First-principles data

BaS2 (Immm), ε_biax = +3.6% in the (010) plane
functional: DFT (LDA)
calculated energy gap: 0.8 eV
lab value: BaS2 (C2/c): band gap = 2.72 eV (nanostructure, diffuse reflectance)

Mg7Se6Te (R3m)
functional: MACE-MPA-0 (machine-learned potential)
lowest ω_opt(Γ) (< 0 if imaginary): 25.29 cm^-1

NaCaLaBr6 (P3), ε_biax = -0.75% in the (11-20) plane
functional: DFT-r2SCAN
remark: without LO-TO splitting
highest Γ-point phonon frequency: 151 cm^-1

BaSi2 (P6/mmm), ε_biax = -3% in the (11-20) plane
functional: DFT-HSE06
lowest ω_opt(Γ) (< 0 if imaginary): -70.98 cm^-1